First-principles data

Formula; Symmetry; System; Functional; Remark; Result; experiment
tetragonal V6Ir7Ga8Al8; No. 107; -; PBE; -; E_form -0.46 eV per atom; -
VNbSe4; -; two-dimensional crystal, in the VNbS4 lattice; LDA; -; calculated band gap E_g 0.00 eV; -
monoclinic PtSSe; No. 12; -1.5% strain along [001], no Poisson relaxation; PBE+D3(BJ); -; "mean nearest-neighbour distance 2.424 Å; shortest S–neighbor distance in the first coordination shell 2.374 Å; d_max from S to its first coordination shell 2.406 Å"; -
trigonal Ge2SbGaTe5; No. 156; +1.2% (0001) biaxial strain; LDA; -; calculated band gap E_g 0.00 eV; -
trigonal Cs2AgCrCl6; No. 164; -1% uniaxial deformation along [11-20]; LDA; -; "maximum local spin moment 3.052 μ_B; strain energy 0.300 meV per atom; longitudinal stress in uniaxial tension (+) or compression (−) -0.383 GPa"; -
MnFe2Co; P3m1; -; SCAN; -; net spin moment 2.50 μB per atom; -
C11b niobium disilicide; -; -; PBE; -; E_form -0.46 eV per atom; NbSi2 (P6222): formation enthalpy = -138 kJ/mol, or -0.477 eV/atom (298 K)
monoclinic Sr2ZrPbO6; No. 12; in the Sr2ZrSnO6 lattice; PBE; -; "mean nearest-neighbour distance 2.152 Å; mean bond length between the Pb site and its 6 nearest neighbours 2.149 Å"; -
B2 CuZr; -; -1% (111) biaxial strain; LDA+SOC; -; average Fermi velocity 3.050 10⁵ m/s; -
orthorhombic Nd2CoO4; No. 69; -; rigid-ion Morse (force field); not the ground state; mean atomic volume 13.6 Å³/atom; -
tetragonal ZrCd2; No. 139; -; PBEsol; -; mean atomic volume 20.5 Å³/atom; -
monoclinic Ni3Sn3Bi; No. 8; -; PBE; -; mean bond length between the Bi site and its 6 nearest neighbours 2.829 Å; -
cubic Bi3ZnN; No. 221; in the Ir3ZnN lattice; r2SCAN; doubtful; electronic DOS in a window of about ±0.2 eV centered on the Fermi energy 0.523 states/eV per atom; -
SiTeO4; Cmmm; -; PET-OMat-S (machine-learned potential); -; mean atomic volume 11.2 Å³/atom; -
rhombohedral thallium arsenic selenide (Tl3AsSe3); No. 160; -; PET-MAD-S 1.6 (machine-learned potential); without LO-TO splitting; maximum zone-center phonon frequency (no LO-TO splitting) 236 cm^-1; -
tetragonal Pb2TaSnO6; No. 123; in the Ca2TaSnO6 lattice; PBEsol; -; electronic DOS in a window of about ±0.2 eV centered on the Fermi energy 0.399 states/eV per atom; -
tetragonal Pb3CGe2; No. 119; -; LDA; -; min. optical phonon freq. at Γ (imag. as negative) 25.07 cm^-1; -
tetragonal CoPtSn4; No. 123; -; PBEsol; without LO-TO splitting; maximum zone-center phonon frequency (no LO-TO splitting) 187 cm^-1; -
monoclinic RbNiGe3O8; No. 5; -; r2SCAN; -; net spin moment 0.00 μB per atom; -
SrMnTiSe4; Imma; -; PBEsol; -; mean atomic volume 25.0 Å³/atom; -
cubic NiCo3; No. 221; -; PBEsol; doubtful; "electronic DOS in a window of about ±0.2 eV centered on the Fermi energy 1.089 states/eV per atom; spin polarisation near the Fermi level -72.21 %; Hill-averaged Young's modulus 307.2 GPa; C11 333.2 GPa; C12 189.2 GPa; Poisson's ratio (Hill) 0.284"; -
monoclinic nickel hexathiohypodiphosphate (NiPS3); No. 12; -; MS2; -; net spin moment 0.00 μB per atom; -
trigonal HfZrNbN3; No. 164; -; PET-OMat-S (machine-learned potential); -; bulk elastic modulus 257 GPa; -
HfSiS; P4/nmm; +2% biaxial strain in the (001) plane; MACE-MPA-0 (machine-learned potential); -; mean atomic volume 17.0 Å³/atom; unstrained HfSiS (P4/nmm): volume = 16.52 Å³/atom (diffraction)
monoclinic Hf2V2CN3; No. 12; -; PBE; -; mean atomic volume 10.4 Å³/atom; -
monoclinic ordered Ge0.5Si0.5O2; No. 4; -; PBEsol; -; mean atomic volume 15.6 Å³/atom; -
trigonal KAlGeO4; No. 159; in the KAlSiO4 lattice; PBEsol; -; CBM effective mass 0.46 m₀; -
hexagonal AlB7N8; No. 187; external pressure of 3 GPa; GLLB-SC; -; calculated minimum direct energy gap 4.971 eV; -
trigonal niobium(IV) sulfide (NbS2); No. 164; +3% (0001) biaxial strain; PBE+D3(BJ); -; "electronic DOS in a window of about ±0.2 eV centered on the Fermi energy 0.665 states/eV per atom; average Fermi velocity 4.162 10⁵ m/s; strain energy 18.71 meV per atom; average of the two in-plane principal stresses (tension taken as positive) 5.307 GPa"; -
tetragonal HfAu2; No. 139; external pressure of 8 GPa; MACE-MPA-0 (machine-learned potential); -; mean atomic volume 17.8 Å³/atom; -
rhombohedral magnesium silicon nitride (MgSiN2); No. 160; in the MgGeN2 lattice; MACE-MPA-0 (machine-learned potential); -; C44 52.19 GPa; -
tetragonal WReO6; No. 123; -; PBE; -; "a 3.814 Å; lattice parameter c 7.631 Å; crystal density 6.973 g/cm3; mean nearest-neighbour distance 1.899 Å; shortest O–neighbor distance in the first coordination shell 1.887 Å; d_max from O to its first coordination shell 1.928 Å"; -